First-principles data

PBEsol run on Mo4VCo5 (P4/mmm), in the Nb4VCo5 lattice (remark: doubtful) finished: highest spin moment of any atom = 0.534 Bohr magnetons
r2SCAN+D4 run on copper dichloride, isolated sheet, uniaxial ΔL/L0 = -1.2% along the in-plane direction orthogonal to a shortest lattice vector finished: highest spin moment of any atom = 0.552 Bohr magnetons
r2SCAN run on VI3, sheet (remark: doubtful: the cells may be in different spin or electronic states, so their differences needn't come from the stated change) finished: highest spin moment of any atom = 2.114 Bohr magnetons
mTASK run on La2FeAlO6 (P4/mmm) finished: highest spin moment of any atom = 4.278 Bohr magnetons
HSE06 run on Mg2CrN3 (C2/c) finished: highest spin moment of any atom = 1.030 Bohr magnetons
r2SCAN run on SrPdFeF6 (P-31c) finished: highest spin moment of any atom = 4.230 Bohr magnetons
PBEsol run on CrNiSi (Pnma), AFM ↑↓↑↓ finished: highest spin moment of any atom = 1.373 Bohr magnetons, energy relative to the ferromagnetically initialized state = 78.94 meV per Cr atom, DOS near EF (about ±0.4 eV) = 1.069 states/eV per atom
PBE+U run on PbCr3SnO9 (Cc) finished: highest spin moment of any atom = 2.930 Bohr magnetons
PBEsol run on copper(II) metavanadate (P-1) finished: highest spin moment of any atom = 0.543 Bohr magnetons [observed: ordered moment 0.7 μB (triclinic, for Cu, 0 K, powder neutron diffraction with NMR extrapolation)]
r2SCAN+rVV10 run on C12H24MnN6O2S4 (P21/c) finished: highest spin moment of any atom = 4.338 Bohr magnetons
rVV10 run on OsS2Br12 (C2/m), under 1 GPa pressure finished: highest spin moment of any atom = 1.198 Bohr magnetons
BLYP run on H4MnAs3NS6 (R3), under biaxial strain of +2.25% in the (0001) plane, other dimensions fixed finished: highest spin moment of any atom = 4.475 Bohr magnetons
HSE06 run on GdLiS2 (R-3m), in the GdInS2 lattice finished: highest spin moment of any atom = 6.866 Bohr magnetons
LDA+U run on lead ferrotantalate (P4/mmm), -1.2% isotropic strain within the (110) plane (remark: not the ground state) finished: highest spin moment of any atom = 4.197 Bohr magnetons [observed: unstrained Pb2FeTaO6 (alloy, R3m): ordered moment 3.08 μB (for Fe, 10 K, neutron powder diffraction)]
PBEsol run on Y3TiCo8 (R3m), under 2.5 GPa pressure finished: highest spin moment of any atom = 0.000 Bohr magnetons
PBE+U run on CaSb2VO6 (R3) finished: highest spin moment of any atom = 1.020 Bohr magnetons